Computed values

crystal, symmetry, case, measured, theory, remark, result
Hg2Zn3S5, R3m, -, -, HSEsol, -, computed minimum direct band gap 1.544 eV
Al₂GaN₃, I4̄m2, -, "Al2GaN3 (alloy, P63mc): band gap 4.87 eV (film, optical transmittance and reflectance)", HSE06, -, computed minimum direct band gap 4.575 eV
Hf₂N₂Se, Immm, -, -, HSE06, -, computed minimum direct band gap 2.916 eV
Na2ZnO2, R-3m, on the lattice of Na2NiO2, -, HSE06, doubtful: it relaxed to a cell whose proportions differ from the given one's by over 8%, computed minimum direct band gap 0.483 eV
ScHgRbF₆, P312, +1.2% uniaxial strain along [11-20], -, HSE06, -, computed minimum direct band gap 5.406 eV
BiIn₂SbS₆, Pmn2₁, -, -, GW (G₀W₀@HSE06), -, computed minimum direct band gap 2.687 eV
YAgSe2, P3m1, on the lattice of YAgS2, -, CAM-B3LYP, -, computed minimum direct band gap 5.627 eV
Cd₂Li₂Cs₂Se₃S, C2, -, -, HISS+SOC, -, computed minimum direct band gap 3.038 eV
ScCsS₂, P6₃/mmc, -1.5% uniaxial strain along [1-100], -, HISS, -, computed minimum direct band gap 3.982 eV; ΔE vs. the undeformed cell 1.483 meV per atom; uniaxial stress (tension positive) -1.238 GPa
zircon-type BTaO₄, -, -, -, HSE06, -, computed minimum direct band gap 5.234 eV
ZnMgO₂, Pmmn, at 8 GPa, "ZnMgO2 (alloy, P63mc): band gap 4.5 eV (film)", HSE06, -, computed minimum direct band gap 5.094 eV
defect chalcopyrite CdAl2Se4, I-4, -, "band gap 3.08 eV (13 K, optical energy gap)", GW (G₀W₀@r2SCAN), -, computed minimum direct band gap 3.586 eV